Formula, Space group, Case, Method, Remark, Result, expt.
Al2 As3 Ga1, No. 156, +2.4% biaxial strain in the (11-20) plane, PBEsol, without LO-TO splitting, highest phonon wavenumber at q = 0 (without LO–TO splitting) 352 cm⁻¹, -
H1 N1 Sr1, No. 107, -, OFR2, -, V/N 14.1 Å3/atom, -
Pt1 Rh2 Ru1, No. 119, +1.5% uniaxial strain along [001], HSE06, -, V/N 13.9 Å3/atom, -
Ca1 Fe2 O3, No. 71, -, HSE06, -, magnetic moment per atom 1.33 μB per atom, -
As2 B1 Ga1, No. 156, +1.2% biaxial strain in the (0001) plane, PBEsol, -, ΔE vs. the undeformed cell 3.341 meV/atom; mean in-plane stress σ∥ (positive = tensile) 2.450 GPa, -
Ga1 Hf2 Sb3, No. 115, -, LDA, -, calculated band gap Eg 0.00 eV, -
NaBa2SbO, P4/mmm, -, SCAN, -, V/N 28.6 Å3/atom, -
ordered AlP₀.₄As₀.₆, No. 119, -, r²SCAN+D3(BJ), -, hole effective mass mh* harmonically averaged over directions 0.341 mₑ, -
Be1 Mg3 N2 O1, No. 123, -, HSE06, -, calculated band gap Eg 2.37 eV, -
α′-Ag₃In, No. 221, -, PET-OMat-S (machine-learned potential), -, V/N 19.0 Å3/atom, volume 17.79 Å³/atom (diffraction)
hexagonal zinc sulfide, -, -, r²SCAN, -, low-frequency dielectric constant 8.4, "ZnS (F-43m): static permittivity 8.9 (300 K, oscillator fit to infrared reflectivity)"
Br4 Cs1 O1 Ta1, No. 5, -, PBEsol, -, low-frequency dielectric constant 8.9, -